FeGeScSiZr (Cm, no. 8) / MACE-MPA-0 (machine-learned potential) / volume 16.5 Å³ per atom
B2CaO6Sn (R-3, no. 148) / GGA-PBEsol / volume 11.0 Å³ per atom [measured: volume = 10.96 Å³/atom (diffraction)]